First-principles data

Task: estimate the Boltzmann transport with scattering in proportion to the density of states (r2SCAN's bands fitted to HSE06's, with spin-orbit coupling) result for pyrite N$_2$Pt (temperature: 600, bands: hse06, doping: 21).
Answer: Seebeck coefficient with 10²¹ electrons per cm³ at 600 K, with scattering in proportion to the density of states -140 μV/K and Seebeck coefficient with 10²¹ holes per cm³ at 600 K, with scattering in proportion to the density of states 60 μV/K

Q: What does r²SCAN give for a (100)-oriented NbO$_4$Tb surface (#141) (remark: 4f levels left out)?
A: The ionization potential is 7.5 eV.

Task: estimate the r²SCAN result for the (001) surface of Cs4Hg3ZnIn2Ga2Te12 (C2/c).
Answer: ionization potential 4.5 eV

Task: estimate the r²SCAN result for GeBrCl (P3m1).
Answer: volume 29 Å³ per atom

Task: estimate the r²SCAN result for a (101)-oriented AgAlMg$_2$S$_4$ surface (#121).
Answer: surface energy 0.7 J/m²

Q: What does r2SCAN+U give for CuO$_3$Ta (#12)?
A: The shear modulus is 25 GPa and the Young's modulus is 67 GPa.

Q: What does r²SCAN give for K2LiVO4 (Pbca)?
A: The volume is 18 Å³ per atom.
When K2LiVO4 (C2/m) is measured, the volume is 15.24 Å³/atom (diffraction).

Q: What does strained cells' levels (r2SCAN, without spin-orbit coupling) give for C$_3$Lu$_4$ (#220) (temperature: 600, bands: hse06, carriers: electrons, doping: 19)?
A: The electrons' deformation potential is 3.5 eV.

Task: estimate the r2SCAN+rVV10 result for CaPb$_4$Se$_5$ (#166).
Answer: lattice thermal conductivity along a at 300 K by the Boltzmann equation in r2SCAN 1.11 W/(m K), lattice thermal conductivity along b at 300 K by the Boltzmann equation in r2SCAN 1.11 W/(m K), lattice thermal conductivity along c at 300 K by the Boltzmann equation in r2SCAN 1.08 W/(m K), free path beyond which half of the heat is carried at 300 K by the Boltzmann equation in r2SCAN 8.5 nm, mean lattice thermal conductivity with one isotope of each element at 300 K by the Boltzmann equation in r2SCAN 1.11 W/(m K) and share of the heat-carrying phonons' scattering that is by four-phonon collisions at 300 K by the Boltzmann equation in r2SCAN 12.2 %

Q: What does r²SCAN give for MgIr3O8 (Cmmm)?
A: The volume is 11 Å³ per atom.

Q: What does r²SCAN give for a (041)-oriented Ga$_2$Li$_4$Zn surface (#63)?
A: The work function is 2.8 eV.

Q: What does r²SCAN give for a (100)-oriented GeW$_3$ surface (#223)?
A: The surface energy is 2.5 J/m².

Task: estimate the HSE result for InGa5N6 (P31m) (temperature: 300).
Answer: lattice thermal conductivity in its best direction at 300 K by the Boltzmann equation in HSE06 98.01 W/(m K), mean lattice thermal conductivity with one isotope of each element at 300 K by the Boltzmann equation in HSE06 104.60 W/(m K), share of the heat-carrying phonons' scattering that is by four-phonon collisions at 300 K by the Boltzmann equation in HSE06 4.0 %, free path beyond which half of the heat is carried at 300 K by the Boltzmann equation in HSE06 475.3 nm, lattice thermal conductivity along a at 300 K by the Boltzmann equation in HSE06 92.45 W/(m K) and lattice thermal conductivity along b at 300 K by the Boltzmann equation in HSE06 92.45 W/(m K)

Task: estimate the Boltzmann equation in r2SCAN result for BaGeSn (#62) (temperature: 300).
Answer: mean lattice thermal conductivity in r2SCAN at 300 K 0.75 W/(m K), lattice thermal conductivity in its worst direction at 300 K by the Boltzmann equation in r2SCAN 0.62 W/(m K), ratio of the best direction's lattice thermal conductivity to the worst's at 300 K by the Boltzmann equation in r2SCAN 1.53, mean width of the phonons, as a share of their frequency, at 300 K by the Boltzmann equation in r2SCAN 2.65 % and share of the lattice thermal conductivity that is tunnelling between modes at 300 K by the Boltzmann equation in r2SCAN 13.71 %

Q: What does r²SCAN give for Ag$_3$GaIn$_8$ (#139)?
A: The volume is 24 Å³ per atom.

Q: What does r2SCAN+U with the gap of HSE06, with independent particles give for CuO$_3$Y (#62)?
A: The film's extinction coefficient k at 365 nm is 1.43 and the film's refractive index n at 365 nm is 2.59.